{"formula": "Li3BiSe4", "sg": "I4/mmm", "xc": "DFT-r2SCAN", "crystal density [g/cm³]": 5.245, "average nearest-neighbor distance [angstrom]": 2.739, "cell parameter a [angstrom]": 5.604, "c-axis lattice parameter [angstrom]": 11.00, "mean distance between the selenium site and the 6 closest atoms [angstrom]": 2.785}
{"formula": "Os2B3", "sg": "#194", "observed": "density 14.48 g/cm³ (hexagonal, theoretical density), a = 2.909, c = 12.945 Å", "xc": "DFT-r2SCAN", "crystal density [g/cm³]": 14.35, "average nearest-neighbor distance [angstrom]": 2.067, "cell parameter a [angstrom]": 2.927, "c-axis lattice parameter [angstrom]": 12.88, "mean distance between the osmium site and the 7 closest atoms [angstrom]": 2.202}
{"formula": "Co5Hg", "sg": "#65", "xc": "DFT-PBEsol", "crystal density [g/cm³]": 11.55, "average nearest-neighbor distance [angstrom]": 2.446, "cell parameter a [angstrom]": 3.641, "lattice constant b [angstrom]": 10.70, "c-axis lattice parameter [angstrom]": 3.654, "average distance from the Co site to the atoms in its nearest-neighbour shell [angstrom]": 2.669}
{"formula": "MgInGaSiO6", "sg": "#146", "xc": "DFT-HSE06", "crystal density [g/cm³]": 5.616, "average nearest-neighbor distance [angstrom]": 1.866, "cell parameter a [angstrom]": 4.990, "c-axis lattice parameter [angstrom]": 13.70, "mean distance between the gallium site and the 6 closest atoms [angstrom]": 1.996}
{"formula": "Ca2CrSbO6", "sg": "#12", "xc": "DFT-r2SCAN", "crystal density [g/cm³]": 5.018, "average nearest-neighbor distance [angstrom]": 2.045, "cell parameter a [angstrom]": 9.447, "lattice constant b [angstrom]": 5.471, "c-axis lattice parameter [angstrom]": 5.499, "conventional unit-cell parameter β [deg]": 125.4}
{"formula": "SO2", "sg": "#46", "observed": "SO2 (phase not stated): density 1.928 g/cm³ (82 K)", "xc": "DFT-HSE06", "crystal density [g/cm³]": 1.397, "average nearest-neighbor distance [angstrom]": 1.422, "cell parameter a [angstrom]": 8.506, "lattice constant b [angstrom]": 15.56, "c-axis lattice parameter [angstrom]": 4.603, "average distance from the S site to the atoms in its nearest-neighbour shell [angstrom]": 2.236}
{"formula": "MgSnS3", "sg": "#148", "xc": "r2SCAN+D3(BJ)", "crystal density [g/cm³]": 3.839, "average nearest-neighbor distance [angstrom]": 2.518, "cell parameter a [angstrom]": 6.424, "c-axis lattice parameter [angstrom]": 17.37, "mean distance between the magnesium site and the 3 closest atoms [angstrom]": 2.518}
{"formula": "Cu3AsS3Se", "sg": "#38", "xc": "DFT-r2SCAN", "crystal density [g/cm³]": 4.844, "average nearest-neighbor distance [angstrom]": 2.284, "cell parameter a [angstrom]": 7.510, "lattice constant b [angstrom]": 7.573, "c-axis lattice parameter [angstrom]": 10.63}
{"formula": "LaCuIn", "sg": "#194", "xc": "DFT-r2SCAN", "remark": "doubtful: the cell's symmetry or starting geometry may have kept it from a lower structure", "crystal density [g/cm³]": 7.091, "average nearest-neighbor distance [angstrom]": 2.925, "cell parameter a [angstrom]": 4.709, "c-axis lattice parameter [angstrom]": 7.737, "mean distance between the copper site and the 10 closest atoms [angstrom]": 3.205}
{"formula": "Ba2IrZnSe6", "sg": "#225", "xc": "DFT-PBEsol", "crystal density [g/cm³]": 6.719, "average nearest-neighbor distance [angstrom]": 2.689, "cell parameter a [angstrom]": 9.982, "mean distance between the selenium site and the 2 closest atoms [angstrom]": 2.495}
{"formula": "NpIr2Ge2", "sg": "I4/mmm", "xc": "DFT-PBEsol", "crystal density [g/cm³]": 14.76, "average nearest-neighbor distance [angstrom]": 2.587, "cell parameter a [angstrom]": 4.076, "c-axis lattice parameter [angstrom]": 10.39, "mean distance between the iridium site and the 4 closest atoms [angstrom]": 2.450}
{"formula": "Mg4Ta2O9", "sg": "#143", "xc": "DFT-PBEsol", "crystal density [g/cm³]": 6.063, "average nearest-neighbor distance [angstrom]": 1.947, "cell parameter a [angstrom]": 5.183, "c-axis lattice parameter [angstrom]": 14.20}
{"formula": "Sr2In6Pb", "sg": "#164", "xc": "DFT-r2SCAN", "crystal density [g/cm³]": 6.703, "average nearest-neighbor distance [angstrom]": 3.165, "cell parameter a [angstrom]": 6.779, "c-axis lattice parameter [angstrom]": 6.670, "mean distance between the lead site and the 6 closest atoms [angstrom]": 3.125}
{"formula": "WC-type TaC", "sg": "#187", "observed": "TaC (fcc, Fm-3m): density 14.5 g/cm³", "xc": "DFT-r2SCAN", "crystal density [g/cm³]": 13.93, "average nearest-neighbor distance [angstrom]": 2.267, "cell parameter a [angstrom]": 3.046, "c-axis lattice parameter [angstrom]": 2.861, "mean distance between the tantalum site and the 6 closest atoms [angstrom]": 2.267}
{"formula": "LaZn2In", "sg": "#51", "xc": "DFT-r2SCAN", "crystal density [g/cm³]": 7.167, "average nearest-neighbor distance [angstrom]": 2.802, "cell parameter a [angstrom]": 5.373, "lattice constant b [angstrom]": 4.280, "c-axis lattice parameter [angstrom]": 7.748, "shortest interatomic distance involving In [angstrom]": 2.860}
{"formula": "Ni2InSn2", "sg": "#156", "xc": "DFT-r2SCAN", "crystal density [g/cm³]": 8.622, "average nearest-neighbor distance [angstrom]": 2.659, "cell parameter a [angstrom]": 4.404, "c-axis lattice parameter [angstrom]": 5.385, "mean distance between the indium site and the 11 closest atoms [angstrom]": 2.916}
{"formula": "MgTe", "sg": "Fm-3m", "case": "+1% uniaxial strain along [001]", "observed": "unstrained MgTe (wurtzite, P63mc): density 3.86 g/cm³ (calculated (X-ray) density)", "xc": "DFT-HSE06", "crystal density [g/cm³]": 4.825, "average nearest-neighbor distance [angstrom]": 2.956, "minimum distance from Te to its nearest neighbors [angstrom]": 2.956, "d_max from Te to its first coordination shell [angstrom]": 2.992, "strain averaged over the two transverse directions [%]": -0.215}
{"formula": "Ti5C6", "sg": "Cmmm", "xc": "DFT-r2SCAN", "crystal density [g/cm³]": 4.649, "average nearest-neighbor distance [angstrom]": 1.986, "cell parameter a [angstrom]": 3.087, "lattice constant b [angstrom]": 24.45, "c-axis lattice parameter [angstrom]": 2.948, "average distance from the C site to the atoms in its nearest-neighbour shell [angstrom]": 2.056}
{"formula": "Hf3AlP", "sg": "#63", "xc": "DFT-r2SCAN", "crystal density [g/cm³]": 9.997, "average nearest-neighbor distance [angstrom]": 2.556, "cell parameter a [angstrom]": 3.560, "lattice constant b [angstrom]": 11.65, "c-axis lattice parameter [angstrom]": 9.506, "mean distance between the phosphorus site and the 6 closest atoms [angstrom]": 2.488}
{"formula": "LuAuSSe", "sg": "#12", "xc": "DFT-PBEsol", "crystal density [g/cm³]": 8.810, "average nearest-neighbor distance [angstrom]": 2.545, "cell parameter a [angstrom]": 14.46, "lattice constant b [angstrom]": 4.014, "c-axis lattice parameter [angstrom]": 6.870, "conventional unit-cell parameter β [deg]": 114.1}
{"formula": "Pb4Si7C", "sg": "#6", "xc": "DFT-r2SCAN", "crystal density [g/cm³]": 6.078, "average nearest-neighbor distance [angstrom]": 2.338, "cell parameter a [angstrom]": 8.955, "lattice constant b [angstrom]": 3.249, "c-axis lattice parameter [angstrom]": 9.853, "conventional unit-cell parameter β [deg]": 98.58}
{"formula": "Mn5Pt2PdNi2", "sg": "#123", "xc": "DFT-PBEsol", "crystal density [g/cm³]": 11.05, "average nearest-neighbor distance [angstrom]": 2.568, "cell parameter a [angstrom]": 2.853, "c-axis lattice parameter [angstrom]": 16.41, "mean distance between the manganese site and the 12 closest atoms [angstrom]": 2.686}
{"formula": "HfAlGa2", "sg": "#123", "xc": "DFT-PBEsol", "crystal density [g/cm³]": 8.561, "average nearest-neighbor distance [angstrom]": 2.856, "cell parameter a [angstrom]": 4.104, "c-axis lattice parameter [angstrom]": 3.972, "mean distance between the aluminum site and the 12 closest atoms [angstrom]": 2.871}
{"formula": "half-Heusler YNiBi", "case": "biaxial ε_∥ = +1%, (001) plane", "xc": "DFT-r2SCAN", "crystal density [g/cm³]": 8.689, "average nearest-neighbor distance [angstrom]": 2.808, "minimum distance from Bi to its nearest neighbors [angstrom]": 2.808, "d_max from Bi to its first coordination shell [angstrom]": 2.808, "ε_⊥ (normal to the (001) plane) [%]": -0.445}